We ran DFT (PBEsol) on Pb2KCsI6 (#123) and found that its calculated band gap is 1.2 eV.
We ran HSE06@PBE on a two-dimensional crystal of germanium monosulfide (on the lattice of GeSe) and found that its E_vac − E_VBM is 5.7 eV.
When Al2AgKF8 (#65) is calculated with DFT (PBEsol), the directionally averaged hole effective mass (harmonic mean) is 3.247 m₀.
We ran DFT (LDA) on a two-dimensional crystal of Sb2Se2Te and found that its lowest zone-center optical phonon frequency (negative if imaginary) is 50.53 cm-1.
We ran DFT (PBEsol) on ordered Mg0.5Cd0.5O (#156) and found that its formation enthalpy is -1.8 eV per atom.
When Ta2W2CN3 (P3m1) is calculated with optB88-vdW (remark: doubtful: it includes the strain energy of another functional's geometry), the formation enthalpy is -0.6 eV per atom.
When ordered Sn0.25Si0.75C (#156) (+3% biaxial strain in the (0001) plane) is calculated with GFN1-xTB (tight binding), the energy relative to the unstrained structure is 30.32 meV/atom and the half-trace of the in-plane stress tensor (compression negative) is 13.03 GPa.
We ran DFT (r2SCAN) on TiSiC2 (P3m1) (-3% uniaxial strain along [0001]) and found that its average high-frequency dielectric constant is 11.19 and its zero-frequency electronic refractive index (directional average) is 3.345.
When Co2PCl (#160) (at 2 GPa) is calculated with DFT (LDA), the net magnetization is 0.3 Bohr magnetons per atom.
When Al2Y3 (#136) is calculated with DFT (PBE), the unit-cell edge length a is 8.244 Å, the c is 7.631 Å, the ρ is 4.107 g/cm^3, the mean distance to the closest neighbouring atom is 3.006 Å, the shortest center-to-vertex distance in the Y coordination polyhedron is 3.068 Å and the maximum distance from Y to its first-shell neighbors is 3.913 Å. Experiment gives it a = 8.239, c = 7.648 Å. Experiment gives Al2Y3 (phase not stated) a density of 4.101 g/cm³ (X-ray density).
We ran DFT (LDA) on ZnSn3O4 (#160) and found that its calculated minimum direct energy gap is 1.425 eV.
We ran DFT (PBE) on FePt (#12) and found that its DOS within ~0.2 eV of E_F is 0.712 states/eV per atom, its average Fermi velocity is 3.740 10⁵ m/s, its spin polarisation in the vicinity of the Fermi level is -48.94 % and its maximum site-projected spin moment is 3.002 μ_B. Experiment gives FePt (chemically ordered) an ordered moment of 2.8 μB (for Fe, neutron diffraction).
We ran DFT (PBEsol) on Ga4AgAu (#31) (+1.6% biaxial strain in the (010) plane) and found that its unit-cell edge length a is 3.622 Å, its b-axis length is 6.895 Å, its c is 8.582 Å, its ρ is 9.044 g/cm^3, its mean distance to the closest neighbouring atom is 2.666 Å and its shortest center-to-vertex distance in the Au coordination polyhedron is 2.609 Å.
We ran DFT (r2SCAN) on CoRu7 (#47) and found that its DOS within ~0.2 eV of E_F is 1.077 states/eV per atom, its spin polarisation in the vicinity of the Fermi level is -9.92 % and its maximum site-projected spin moment is 1.835 μ_B.
When Ni5Co4Fe3 (#25) (+1.8% shear strain between [001] and [010]) is calculated with DFT (PBEsol), the calculated band gap is 0.0 eV.
We ran PBE+D3(BJ) on VGaS2Se2 (#115) (-4.5% biaxial strain in the (001) plane) and found that its strain perpendicular to the (001) plane is 2.858 %.
When InAg (#227) is calculated with DFT (LDA), the formation enthalpy is 0.1 eV per atom.
When SnPbSi6 (P-42m) is calculated with DFT (PBEsol), the lowest zone-center optical phonon frequency (negative if imaginary) is 54.36 cm-1.
We ran DFT (PBEsol) on ZrHfGe2O8 (#82) (-4.5% uniaxial strain along [001]) and found that its unit-cell edge length a is 4.916 Å, its c is 10.03 Å, its ρ is 7.437 g/cm^3, its mean distance to the closest neighbouring atom is 1.840 Å, its shortest center-to-vertex distance in the Zr coordination polyhedron is 2.157 Å and its maximum distance from Zr to its first-shell neighbors is 2.191 Å.
When Mg3Zn5O8 (Amm2) is calculated with DFT (LDA) (remark: doubtful: it includes the strain energy of another functional's geometry), the energy relative to the C2 ordering is 2.408 meV/atom.
We ran PBE+U on Mn2Bi2BaO8 (#148) and found that its unit-cell edge length a is 5.123 Å and its c is 31.17 Å.
When Al4GaIn3O12 (#146) is calculated with DFT (PBEsol), the directionally averaged hole effective mass (harmonic mean) is 2.618 m₀.
When ordered Si0.5Sn0.5 (#8) is calculated with GFN1-xTB (tight binding), the volume is 27 Å³ per atom.
When CdZnCa4Li2 (#166) (+3% biaxial strain in the (0001) plane) is calculated with PET-MAD-S 1.6 (machine-learned potential), the volume is 29 Å³ per atom.
When Ca3Ag3P2Bi (P-6) is calculated with DFT (PBE) (remark: doubtful), the elastic constant C44 is 32.66 GPa, the Poisson's ratio ν_H in the Hill approximation is 0.268, the isotropic aggregate V_P is 4.129 km s⁻¹, the v_t (polycrystal) is 2.323 km s⁻¹ and the Debye temperature from elastic wave velocities is 273.0 K.
We ran DFT (r2SCAN) on cubic calcium zirconate (#221) (at 6 GPa) and found that its unit-cell edge length a is 4.067 Å, its ρ is 4.427 g/cm^3, its mean distance to the closest neighbouring atom is 2.202 Å, its shortest center-to-vertex distance in the Zr coordination polyhedron is 2.033 Å, its maximum distance from Zr to its first-shell neighbors is 2.033 Å and its relative volume change is -3.265 %. In experiments on CaZrO3 (Pm-3m) at ambient pressure, a = 4.02 Å (diffraction). In experiments on CaZrO3 (perovskite type, Pnma) at ambient pressure, the density is 4.621 g/cm³ (X-ray cell volume).
We ran HSE03 on GeBiSbTe4 (#166) (+2% uniaxial strain along [1-100], other dimensions held) and found that its calculated band gap is 0.6 eV. Experimentally, unstrained GeBiSbTe4 (trigonal, R-3m) has a band gap of 0.2 eV.
We ran MACE-MPA-0 (machine-learned potential) on Ag2HgSnSe4 (I-42m) and found that its elastic constant C44 is 16.40 GPa, its Poisson's ratio ν_H in the Hill approximation is 0.377, its isotropic aggregate V_P is 3.013 km s⁻¹, its v_t (polycrystal) is 1.338 km s⁻¹ and its Debye temperature from elastic wave velocities is 145.8 K.
When SnS2 (Fd-3m) is calculated with PBE+D3(BJ), the formation enthalpy is -0.5 eV per atom. Experiment gives SnS2 (berndtite, P-3m1) a formation enthalpy of -40 kcal/mol.
We ran DFT (PBE) on CdAg2 (#71) (+2.4% biaxial strain in the (001) plane) (remark: doubtful) and found that its energy relative to the unstrained structure is 6.833 meV/atom.
When La2VCrO6 (P4/mmm) is calculated with DFT (PBE), the volume is 12 Å³ per atom.
When ReMoS2Te2 (#187) is calculated with PBE+D3(BJ), the unit-cell edge length a is 3.244 Å, the c is 12.96 Å, the ρ is 8.453 g/cm^3 and the mean distance to the closest neighbouring atom is 2.563 Å.